With PBEsol, we obtain for iodine incorporated on the tellurium sublattice ($\mathrm{I_{Te}}$) (site 4 of 5) in triclinic As$_{3}$SbSeTe$_{5}$ (#1) (1-in-15 replacement) an a of 4.090 angstrom, a b of 7.072 angstrom, a lattice parameter c of 9.891 angstrom, an average nearest-neighbor distance at the 6-coordinate dopant site of 3.144 angstrom and a change in average atomic volume of 0.731 %.

Calculations on cubic WNb$_{3}$C$_{4}$ (#221) with PBEsol yield an a of 4.418 angstrom.

Calculations on germanium incorporated on the boron sublattice ($\mathrm{Ge_{B}}$) in alpha-lithium boron nitride (1-in-4 replacement) with r2SCAN yield an a of 4.735 angstrom, a lattice parameter c of 5.281 angstrom, an average nearest-neighbor distance at the 2-coordinate dopant site of 1.763 angstrom and a change in average atomic volume of 7.402 %.

Calculations on phosphorus incorporated on the sulfur sublattice ($\mathrm{P_{S}}$) in trigonal PtTiS$_{2}$Se$_{2}$ (#164) (1-in-8 replacement) with rev-vdW-DF2 yield an a of 3.594 angstrom, a lattice parameter c of 10.73 angstrom, an average nearest-neighbor distance at the 3-coordinate dopant site of 2.481 angstrom and a change in average atomic volume of -1.505 %.

Calculations on arsenic incorporated on the phosphorus sublattice ($\mathrm{As_{P}}$) (site 5 of 6) in triclinic Ga$_{5}$InP$_{6}$ (#1) (1-in-12 replacement) with r2SCAN yield an a of 3.919 angstrom, a b of 6.803 angstrom, a lattice parameter c of 10.37 angstrom, an average nearest-neighbor distance at the 4-coordinate dopant site of 2.468 angstrom and a change in average atomic volume of 0.935 %.

With PBEsol, we obtain for CoNiSi4 (C2/m) an a of 12.50 angstrom, a b of 3.766 angstrom, a lattice parameter c of 6.540 angstrom, a volumetric mass density of 5.035 g/cm3, a ⟨d$_{NN}$⟩ of 2.293 angstrom and an interaxial angle β in the conventional cell of 99.95 degrees.

Calculations on monoclinic TiHfSi$_{2}$ (#11) with PBEsol yield an a of 5.107 angstrom, a b of 3.690 angstrom, a lattice parameter c of 6.684 angstrom, a volumetric mass density of 7.450 g/cm3, a ⟨d$_{NN}$⟩ of 2.520 angstrom and an interaxial angle β in the conventional cell of 91.03 degrees.

With PBE, we obtain for antiperovskite InSc$_{3}$N (#221) an a of 4.470 angstrom, a volumetric mass density of 4.904 g/cm3, a ⟨d$_{NN}$⟩ of 2.420 angstrom and an avg. distance from N to its 6 NNs of 2.235 angstrom. As measured, it has a = 4.45 Å (powder).